Zr6AuGa (Pm-3, no. 200); r2SCAN; resistivity at 300 K: 54.7 μΩ cm
SrPd (Cmcm, no. 63); PBEsol (remark: doubtful); resistivity at 300 K: 23.0 μΩ cm
Ca2Pd2Li (Immm, no. 71); PBEsol; resistivity at 300 K: 6.4 μΩ cm
alpha-TiAu; PBEsol; resistivity at 300 K: 15.4 μΩ cm
Ti2PtPd (P4/mmm); r2SCAN; resistivity at 300 K: 22.1 μΩ cm
BaAuCdGe2 (I-4m2, no. 119); PBEsol; resistivity at 300 K: 24.7 μΩ cm
Ca2Rh3As (R-3m, no. 166); PBEsol; resistivity at 300 K: 31.9 μΩ cm
BaPdZnGa (R3m, no. 160); r2SCAN; resistivity at 300 K: 37.2 μΩ cm
Cu3Rh2Pt (P3m1, no. 156); r2SCAN; resistivity at 300 K: 17.7 μΩ cm
CuAl (P2/m, no. 10); PBEsol; resistivity at 300 K: 7.1 μΩ cm [experiment: CuAl (C2/m): resistivity = 8.7 μΩ cm (295 K)]
Sc3NiCu2 (P4/mmm, no. 123); PBEsol; resistivity at 300 K: 20.5 μΩ cm
TiCoGe2Si2 (R3m); PBEsol; resistivity at 300 K: 25.5 μΩ cm
SrMgIn3 (I-4m2, no. 119); r2SCAN; resistivity at 300 K: 18.7 μΩ cm
MgHf2B6 (P6/mmm, no. 191); r2SCAN; resistivity at 300 K: 9.1 μΩ cm
Ti2PtN (R-3m), on the lattice of Ti2RhN; r2SCAN; resistivity at 300 K: 21.6 μΩ cm
TaSiC2 (P63mc, no. 186); PBEsol; resistivity at 300 K: 30.8 μΩ cm
Y2ZrInO (P4/mmm, no. 123); PBEsol; resistivity at 300 K: 47.6 μΩ cm
TaPdGe2 (P4/nmm, no. 129), fixed TaCuGe2 cell; r2SCAN; resistivity at 300 K: 49.3 μΩ cm
Hf2CoZnGe2 (P3m1, no. 156); r2SCAN (remark: doubtful); resistivity at 300 K: 179.7 μΩ cm
TaWIr6 (P4/mmm, no. 123); r2SCAN; resistivity at 300 K: 10.7 μΩ cm
YPdAg4 (F-43m, no. 216), fixed CaPdAg4 cell; PBEsol; resistivity at 300 K: 29.0 μΩ cm
Mg6IrAg2 (P-3m1, no. 164), fixed Mg6IrRh2 cell; PBEsol; resistivity at 300 K: 6.6 μΩ cm
Y2HfIn3 (P4/mmm); r2SCAN; resistivity at 300 K: 31.9 μΩ cm
Zr6AgP2 (P-62m, no. 189); r2SCAN; resistivity at 300 K: 83.0 μΩ cm